First-principles data

DFT (r2SCAN) run on KMgPCl6 (space group P312, #149) finished: volume = 27.3 Å³ per atom
DFT (r2SCAN) run on BaAu2SiO3Se (space group P1) finished: volume = 19.8 Å³ per atom
HSE06+D3 run on LaF2Cl (space group R-3m) finished: volume = 19.0 Å³ per atom
HISS run on B11 TiAg finished: volume = 17.2 Å³ per atom [experiment: TiAg (P4/mmm): volume = 17.17 Å³/atom (diffraction)]